Calculated properties

When Chevrel-phase LiMo6Se8 (-3% (0001) biaxial strain) is calculated with DFT-PBEsol, the calculated E_g is 0.00 eV. As measured, unstrained LiMo6Se8 (R-3) has a band gap of 0 eV (a metal, no gap).
We ran DFT-PBEsol on VTiTaC3 [I4mm, #107] (+1.6% (001) biaxial strain) and found that its calculated E_g is 0.00 eV.
We ran PBE0 on CoSbS (cobalt sulfoantimonide) [P213, #198] (under uniaxial strain of -1.5% in the [001] direction) (remark: doubtful: the step to a band edge, which was taken from another method's bands, may not hold here) and found that its calculated E_g is 2.21 eV. In the lab, unstrained CoSbS (Pbca) shows a band gap of 0.62 eV (single crystal, 10 K, absorption edge in optical conductivity).
We ran HSE06+D3(BJ) on B3PSb2 [P3m1, #156] (-1% (0001) biaxial strain) and found that its calculated E_g is 0.95 eV.
When Zn3InScO6 [R3m, #160] is calculated with HSE03, the calculated E_g is 2.81 eV.
We ran DFT-PBEsol on polar orthorhombic zirconium oxide (+1% (001) biaxial strain) and found that its calculated E_g is 3.85 eV. As measured, unstrained ZrO2 (P21/c) has a band gap of 5.3 eV.
When hexagonal molybdenum(IV) telluride (under uniaxial strain of -2% in the [11-20] direction) is calculated with HSE06@PBE, the calculated E_g is 1.10 eV. Experimentally, unstrained MoTe2 (2H, P63/mmc) has a band gap of 1.0 eV.
We ran DFT (r2SCAN) on PtPdGeSi [P21/m, #11] (at the lattice parameters of PtNiGeSi) and found that its calculated E_g is 0.00 eV.
When Sn2GeSi [C222, #21] is calculated with DFT (r2SCAN), the calculated E_g is 0.00 eV.
We ran LDA (VWN) on KNaSe [P4/nmm, #129] (at the lattice parameters of NaAgSe) and found that its calculated E_g is 2.65 eV.
When SnGeO4 [Pmn21] is calculated with GW (G0W0 from PBE), the calculated E_g is 2.06 eV.
When TaVF [Cm] (+3% biaxial strain in the (001) plane, other dimensions held) is calculated with DFT (LDA), the calculated E_g is 0.00 eV.
When chalcopyrite BeGeP2 (+3% axial strain along [001] at fixed cross-section) is calculated with HSE06@PBE, the calculated E_g is 1.49 eV.
We ran DFT-PBEsol on HgZnS2 [P63mc, #186] (under uniaxial strain of +0.8% in the [11-20] direction) and found that its calculated E_g is 0.35 eV.
We ran GW (G0W0 from PBE) on InS [P63/mmc] and found that its calculated E_g is 1.48 eV. As measured, InS (orthorhombic, Pnnm) has a band gap of 2.11 eV (single crystal, 10 K, optical absorption).
We ran DFT (LDA) on Pb9TiO11 [P4, #75] (-2.25% (001) biaxial strain) and found that its calculated E_g is 1.62 eV.